DFT results

compound; space group; system; experiment; method; remark; theoretical lowest direct band-gap energy E_dir [eV]
lithium aluminium oxide; P3m1; -; -; GW (G0W0 from PBE); -; 4.171
Cs2CdPbBr6; P4/mmm; +3% biaxial strain in the (100) plane; -; GGA-PBEsol; -; 1.829
Li₄SrSe₂Br₂; P4/mmm; +1.5% uniaxial strain along [110], other dimensions held; -; HSE06@PBE; -; 3.640
indium(II) sulfide; -; 2D sheet, +1.5% uniaxial strain in its plane, at right angles to a shortest lattice vector, other dimensions held; -; HSE06@PBE; -; 2.349
HfZrGe₂S₈; P2; -; -; HSE06@PBE; -; 2.119
CdSnO3; C2/m; -; CdSnO3 (Pnma): band gap = 3.0 eV (powder); GGA-PBEsol; -; 0.437
antifluorite dipotassium monoxide; -; -; -; TPSS; -; 2.772
KLiTe; P4/nmm; -1% biaxial strain in the (001) plane; -; HSE03; -; 3.013
In3AlO6; R3; -3.6% biaxial strain in the (0001) plane, other dimensions held; -; GGA-PBEsol; -; 2.304
rock-salt thallium monobromide; Fm-3m; -; TlBr (Pm-3m): smallest direct gap = 3.05 eV (optical); r²SCAN; -; 2.647
CaMgAsI; Pmm2; -; -; WC; -; 1.408
Ba₂ZrSnO₆; P4/mmm; +3% uniaxial strain along [001], other dimensions held; unstrained BaZr0.5Sn0.5O3 (alloy, Pm-3m): band gap = 4.2 eV (UV-vis diffuse reflectance at room temperature); DFT-LDA; -; 2.157
Mo4SSe7; Cm; at 1 GPa; -; r²SCAN+rVV10; -; 1.335
CuPt-ordered GaAlAs₂; -; +1.5% uniaxial strain along [1-100]; -; HSE06@PBE; -; 1.191
InAlSb₂; P3m1; +3.6% shear strain between [11-20] and [0001]; -; HSE06@PBE; -; 1.038
LaYAl2O6; P-3m1; -; -; HSE06@PBE; -; 5.423
In₃GaSe₃S; -; 2D sheet, -1.2% biaxial strain in its plane; -; vdW-DF2; -; 1.763
cubic CsSnBr3; Pm-3m; +1.2% biaxial strain in the (111) plane; -; HSE; -; 0.591
NaH; Fm-3m; -; -; GGA-PBE; -; 4.674
HgMg₃S₂Se₂; P3m1; -3% biaxial strain in the (11-20) plane, other dimensions held; -; DFT-LDA; -; 1.110
Ba₂LaNbO₆; C2/m; +3% uniaxial strain along [001], other dimensions held; -; HSE06@PBE; -; 4.957
GeBi2STe3; -; sheet; -; GGA-PBE; -; 0.522
KBaHfNbO6; F-43m; -; -; GGA-PBEsol; -; 2.406
Pb3Ge2Se5; R-3m; at 2 GPa; Pb0.6Ge0.4Se (alloy, Fm-3m) at ambient pressure: band gap = 0.4 eV (295 K, optical absorption edge); GGA-PBE; doubtful: the gap is so narrow that the bands may be crossed or inverted; 0.139